Computed values

C1 N5 Ti6 (space group #10), [010] axis strained uniaxially by +3%
functional: MACE-MPA-0 (machine-learned potential)
volume: 10 Å³/atom

Y6InGaN8 (space group C2/m)
functional: SevenNet-l3i5 (machine-learned potential)
lowest optical phonon at the zone centre (negative if imaginary): 44.03 cm⁻¹

Ag1 Ni1 (space group #187)
functional: EAM (force field)
shear modulus (Hill average): 36.26 GPa
Young's modulus (Hill average): 99.25 GPa
elastic constant C11: 177.2 GPa
elastic constant C12: 110.6 GPa
elastic constant C13: 89.12 GPa
elastic constant C33: 201.6 GPa

SrBaZr2O6 (space group P4/mmm)
functional: PBE
volume: 15 Å³/atom

C1 Si1 Ta1 W1 (space group #160)
functional: LDA
density of states within about 0.2 eV of the Fermi level: 0.731 states/eV per atom
mean Fermi velocity: 4.172 10⁵ m/s

Pb3Zr2TiO9 (space group Pm), +1% biaxial strain in the (001) plane
functional: SevenNet-0+D3(BJ) (machine-learned potential)
volume: 14 Å³/atom

PbRe2O6 (space group R-3m), +2.4% uniaxial strain along [0001]
functional: PET-MAD-S 1.6 (machine-learned potential)
volume: 13 Å³/atom

Ge1 Mo1 Ti1 (space group #160)
functional: SevenNet-0 (machine-learned potential)
volume: 18 Å³/atom

Cs2NaAuCl6 (space group I4/mmm), +1.2% biaxial strain in the (110) plane
functional: PBEsol
remark: doubtful
hole mass (harmonic mean over directions): 2.302 m_e

C3 Si5 (space group #35)
functional: SCAN
volume: 12 Å³/atom

copper gallium oxide (space group #160), +1.5% (0001) biaxial strain
functional: MACE-MPA-0 (machine-learned potential)
volume: 13 Å³/atom
experiment: unstrained CuGaO2 (R-3m): volume = 11.32 Å³/atom (diffraction)

ZB gallium arsenide, [110] axis strained uniaxially by +1.5%
functional: MACE-MPA-0 (machine-learned potential)
volume: 24 Å³/atom
experiment: unstrained GaAs (F-43m): volume = 22.59 Å³/atom (diffraction)

ordered GeS$_{0.25}$Se$_{0.5}$Te$_{0.25}$ (space group #6), Pm chemical order, 44% hetero-pairs
functional: rev-vdW-DF2
volume: 24 Å³/atom

double perovskite Ba$_{2}$YbRuO$_{6}$
functional: r2SCAN
remark: 4f moments left out
net moment: 0.3 μB/atom

VTaC2 (space group P-6), +1.2% biaxial strain in the (11-20) plane
functional: r2SCAN
remark: doubtful: the average over energy may be far from the value at the Fermi level itself, and can even change the other way
density of states within about 0.4 eV of the Fermi level: 0.427 states/eV per atom

Ge6 Si5 Sn1 (space group #156)
functional: PBE0
computed smallest direct gap: 0.791 eV